Calculated properties

Calculations on MgV₂O₄ (I4₁/amd, #141) (under 2.5 GPa) with CAM-B3LYP yield a total magnetic moment per atom of 0.00 μB per atom.

Calculations on Ca₄Cu₈SiGeAs₆ (I-42m, #121) with PET-OMAD-S (machine-learned potential) yield a formation energy of -0.51 eV per atom.

With DFT (r2SCAN), we obtain for Cd₄STe₃ (P-43m, #215) a hole eff. mass (directional harmonic avg.) of 0.224 m0.

Calculations on LaGdNi₄Ga₂ (P-6m2, #187) (under 12 GPa) with DFT (PBEsol) yield an average volume per atom of 15.2 A^3/atom.

With DFT (PBEsol), we obtain for chalcopyrite copper aluminium ditelluride (-3% biaxial strain parallel to (001)) a computed lowest direct band-gap energy E_dir of 1.208 eV. Experiment gives unstrained CuAlTe2 (I-42d) a band gap of 2.06 eV (approximate).

Calculations on Ir₆LiAl₅ (Cmmm, #65) with DFT (r2SCAN) yield a DOS within ~0.4 eV of EF of 0.184 states/eV per atom.

With DFT (r2SCAN), we obtain for LiYbSn (P-6m2, #187) a DOS within ~0.2 eV of EF of 0.376 states/eV per atom.

With rVV10, we obtain for KNaBeGeCl6 (R3) (+2% biaxial strain in the (0001) plane) a computed lowest direct band-gap energy E_dir of 4.162 eV.

Calculations on VW₃Se₇Te (P3m1, #156) with TASK yield a largest atomic spin magnetic moment of 1.300 μB.

Calculations on BaSr₅Au₄Zn₄As₈ (C2/m, #12) (under 0.5 GPa) with DFT (PBEsol) yield an average volume per atom of 23.6 A^3/atom.

Calculations on Sn₈S₄SeTe₃ (C2/m, #12) (-1% uniaxial deformation along [001]) with DFT (PBEsol) yield a strain energy per atom of 0.465 meV atom⁻¹ and a uniaxial normal stress (compression negative) of -0.543 GPa.

With HSE06+D3(BJ), we obtain for LiCuBi₂O₂S₂ (P-4m2, #115) a strong-absorption edge at α = 10 × 10⁴ cm⁻¹ of 3.019 eV, a reflectivity R(λ = 589 nm) of 27.43 %, a refractive index at 589 nm of 3.192, an extinction coefficient at 589 nm of 0.143, a refractive index at 193 nm of 2.607 and an extinction coefficient at 193 nm of 1.880.

With hybrid DFT (HSE06), we obtain for Si₂CN₄ (Aea2, #41) an average volume per atom of 13.2 A^3/atom.

With HISS, we obtain for Mo₅Ge₃ (I4/mcm, #140) (+0.75% uniaxial deformation along [001]) a DOS within ~0.4 eV of EF of 0.478 states/eV per atom.

Calculations on D019 MoCo₃ with vdW-DF-cx yield a total magnetic moment per atom of 0.17 μB per atom.

With MACE-MPA-0 (machine-learned potential), we obtain for BaSrAl₄O₄Se₄ (C222, #21) an average volume per atom of 22.8 A^3/atom.

Calculations on BaLaTi₂S₅ (P4/mmm, #123) with PBEsol+DMFT yield a largest lasting magnetic moment of any d shell in the paramagnetic regime of 0.270 μB, a maximum instantaneous local moment of a d shell of 1.570 μB and a QP mass enhancement of 1.362.

Calculations on Cu₂NiSn (P4/mmm, #123) with DFT (r2SCAN) (remark: without LO-TO splitting) yield a highest optical phonon frequency at Γ of 222 1/cm.

Calculations on BaSrZrTaO6 (P4/nmm) with SevenNet-0 (machine-learned potential) yield a formation energy of -3.08 eV per atom.

Calculations on Gd2BiO2 (I4/mmm) with DFT (PBEsol) yield an average volume per atom of 20.2 A^3/atom.

With DFT (r2SCAN), we obtain for VMnFeGa (F-43m, #216) (remark: doubtful) an average volume per atom of 13.3 A^3/atom.

With r2SCAN+SOC, we obtain for Fe2AlB2 (Cmmm) (+3.6% uniaxial strain along [100]) a total magnetic moment per atom of 0.59 μB per atom. In the lab, unstrained Fe2AlB2 (orthorhombic Fe2AlB2 type, Cmmm) shows a saturation moment per atom of 0.5 μB (powder, SQUID magnetometry).

Calculations on SbIn3S4Te2 (Cm) with hybrid DFT (HSE06) yield a computed VBM–CBM gap of 2.30 eV.

Calculations on Cu₆Pd₂BiSb (P-6m2, #187) with DFT (PBEsol) yield a reflectivity R(λ = 589 nm) of 62.72 %, a refractive index at 589 nm of 2.502, an extinction coefficient at 589 nm of 3.818, a refractive index at 193 nm of 1.227 and an extinction coefficient at 193 nm of 1.825.

Calculations on CaGe₂Te₃ (Immm, #71) with DFT (r2SCAN) yield a crystal density of 5.436 g/cm3, a mean nearest-neighbor separation of 3.010 angstrom, an a of 4.326 angstrom, a b-axis length of 6.109 angstrom, a unit cell dimension c of 13.13 angstrom and an average Ge-site bond length (6 nearest neighbors) of 3.039 angstrom.

Calculations on zirconium(IV) silicate (ZrSiO₄) (Pmmm, #47) with DFT (PBEsol) yield a formation energy of -2.85 eV per atom. Experiment gives ZrSiO4 (phase not stated) a formation enthalpy of -2033.4 kJ/mol (298 K).

Calculations on gray As (R-3m) (+2.4% biaxial strain in the (0001) plane) with rev-vdW-DF2 yield a lowest optical phonon frequency at Γ (imaginary shown as negative) of 145.8 1/cm.

Calculations on SrTaNiAs2 (I-4m2) with MACE-MPA-0 (machine-learned potential) yield a formation energy of -0.65 eV per atom.

With SCAN, we obtain for Ca2Au4Zn3Ga (P-4m2) (remark: doubtful) a DOS within ~0.2 eV of EF of 0.396 states/eV per atom.

With PET-MAD-S 1.6 (machine-learned potential), we obtain for InAl₃As₂Bi₂ (P3m1, #156) an incompressibility of 52 GPa.

With hybrid DFT (HSE06), we obtain for Ru₄CuGa₅ (P4/mmm, #123) an incompressibility of 190 GPa.

With r2SCAN+D3(BJ), we obtain for PoBiBr (P3m1, #156) (under uniaxial strain of +3% in the [11-20] direction, other dimensions fixed) a CBM effective mass of 0.15 m0.